formula  space group  case  method  remark  result  measured
Ta3NbMo2C2N4  Pm, #6  -  r2SCAN, with independent particles  -  optical constant k of the film at 365 nm 2.07; n_film(365 nm) 3.11  -
LuScIr2 intermetallic  Fm-3m, #225  -  phonons alone in r2SCAN, at 300 K  -  electron mean free path λ at 300 K (r2SCAN) 72.6 nm  -
LiCrO2  Pnma  -  r2SCAN+rVV10  -  maximum magnetic moment on an individual atom 2.36 μ_B; saturation magnetisation μ_0M_s 0.00 T; lowest energy among non-FM spin configurations, referenced to FM -58 meV per magnetic atom  LiCrO2 (R-3m): ordered moment = 2.68 μB (for Cr, give or take 0.13)
K6O2Se  P-31m, #162  -  r2SCAN+rVV10  -  mass per unit volume 2.03 g/cm3; ΔE vs. competing phases 65 meV per atom; cohesive energy of the solid 2.73 eV atom⁻¹  -
OsAs4  P21/c  -  HSE06  -  theoretical band-gap energy 0.51 eV  -
K2Cu3Se3  Cmc21  (131) surface  r2SCAN+rVV10  -  specific surface energy 0.34 J m-2  -
scandium monocarbide (ScC)  R-3c, #167  -  PBEsol  -  mean atomic volume 12.6 Å3/atom  -
ordered RbBr0.5Cl2.5(001)  P21/m, #11  -  r²SCAN  -  specific surface energy 0.13 J m-2  -
CaMg2BiN  P4/mmm  temperature: 300, grain: 50  Boltzmann equation in PET-MAD, on a structure that the potential relaxed and DFT didn't  -  orientationally averaged lattice thermal conductivity κ_lat with grain-boundary scattering (d = 50 nm, T = 300 K, ML potential, BTE) 3.44 W/(m·K)  -
yttrium titanium niobium oxide YTiNbO6  P21/c, #14  (13-1) facet  r²SCAN  -  E_vac − E_VBM 7.00 eV  -
CoGeTe4  P-3m1, #164  -  r2SCAN+D4  -  mass per unit volume 7.03 g/cm3; ΔE vs. competing phases 92 meV per atom; electronic density of states at the Fermi level N(EF) 0.60 per eV per atom  -
cadmium tin phosphide (CdSnP2)  I-42d, #122  temperature: 300  Boltzmann equation in PET-MAD, on a structure that the potential relaxed and DFT didn't  -  average lattice thermal conductivity at 300 K from the Boltzmann transport equation with a machine-learned potential 17.75 W/(m·K); lattice thermal conductivity along the most conductive direction at 300 K from the Boltzmann transport equation with a machine-learned potential 18.08 W/(m·K); lattice contribution to the thermal conductivity at 300 K, minimized over direction (Boltzmann equation, ML interatomic potential) 17.59 W/(m·K); ratio of κL along the most conductive direction to that along the least conductive at 300 K (Boltzmann transport, ML interatomic potential) 1.03; average isotopically pure lattice thermal conductivity at 300 K (BTE, machine-learning potential) 18.60 W/(m·K); mean relative phonon linewidth at 300 K (BTE, machine-learning potential) 0.54 %  thermal conductivity = 14 W/(m K) (chalcopyrite, 300 K)
Pb3NiNb3SbO13  Cc, #9  -  r²SCAN  -  ΔEf -2.14 eV atom⁻¹  -
nitrogen trifluoride (NF3)  P-3, #147  (11-23) facet  r2SCAN+rVV10  -  specific surface energy 0.06 J m-2  -
TlHg3Cd3GeSb3Se12  R3, #146  -  r2SCAN+rVV10  -  ΔEf -0.38 eV atom⁻¹  -
Li2Cd3GeTe3Se2S(001)  P1, #1  -  r2SCAN+rVV10  -  specific surface energy 0.40 J m-2  -
Pd4Cu5 intermetallic  I4/mmm, #139  -  r²SCAN  -  net spin moment 0.00 μB per atom  -
magnesium beryllium selenide MgBe4Se5  Cmc21, #36  (110) facet  r2SCAN+rVV10  -  specific surface energy 0.57 J m-2  -
zirconium platinum germanide ZrPtGe  F-43m, #216  -  r²SCAN  -  mean atomic volume 19.6 Å3/atom  ZrPtGe (Pnma): volume = 16.91 Å³/atom (295 K, diffraction)
GaGeSbO6  P42nm, #102  -  HSE06  -  theoretical band-gap energy 3.26 eV  -
CaTa3Ir2PtCuSn4  R3m, #160  temperature: 300  Boltzmann equation in PET-MAD, on a structure that the potential relaxed and DFT didn't  -  MLIP-BTE fraction of phonon thermal conductivity arising from intermode tunneling at 300 K 1.79 %; four-phonon scattering fraction for heat-carrying phonons at 300 K (BTE, MLIP) 4.5 %; phonon mean free path at 50% cumulative lattice thermal conductivity at 300 K (BTE, machine-learning potential) 33.8 nm; lattice contribution to the a-axis thermal conductivity at 300 K (MLFF + BTE) 6.34 W/(m·K); bb component of the lattice thermal conductivity tensor at 300 K (BTE with MLIP force constants) 6.34 W/(m·K); lattice thermal conductivity along [001] at 300 K obtained by solving the BTE with MLIP force constants 2.44 W/(m·K)  -
calcium yttrium oxide CaY2O4  Fd-3m, #227  (100) facet  r²SCAN  -  specific surface energy 1.08 J m-2  -
ErScNb2Ru4 intermetallic  P4/mmm, #123  -  HSE06  4f levels left out  theoretical band-gap energy 0.00 eV  -
Ag3Ru4Te8SeCl  Pmn21  -  r²SCAN  -  mass per unit volume 7.91 g/cm3; ΔE vs. competing phases 60 meV per atom; cohesive energy of the solid 3.61 eV atom⁻¹; electronic density of states at the Fermi level N(EF) 0.03 per eV per atom  -
CdZn3(CN2)4  C2  -  HSE06  -  theoretical band-gap energy 3.55 eV  -
scandium sulfide ScS2  R3m, #160  -  rev-vdW-DF2  -  maximum magnetic moment on an individual atom 0.23 μ_B; saturation magnetisation μ_0M_s 0.00 T; lowest energy among non-FM spin configurations, referenced to FM -10 meV per magnetic atom  -
scandium magnesium nitride ScMg8N2  P-3m1, #164  -  r²SCAN  -  mean atomic volume 18.4 Å3/atom  -
calcium ruthenium carbide Ca2RuC6  R-3m, #166  -  HSE06, of the electrons alone, at long wavelengths  -  birefringence δ 0.407; optical index n 2.401  -
sodium platinum oxide NaPt3O6  Cmmm, #65  -  PBEsol  -  ΔEf -0.80 eV atom⁻¹  -
Nowotny–Juza LiCdAs  -  -  r²SCAN  -  shear elastic modulus 34 GPa; modulus of elasticity 84 GPa  -
CdZnSeS  R3m, #160  -  PBEsol, with HSE06's band energies  -  weighted electron mobility μ(m*_DOS/me)^(3/2) 36 cm2/V·s; electron mobility along [001] (tetragonal) or [0001] (trigonal or hexagonal) 590 cm2/V·s  -
Sr2AgInAsPH2  Pmna  -  r²SCAN  -  ΔEf -0.68 eV atom⁻¹  -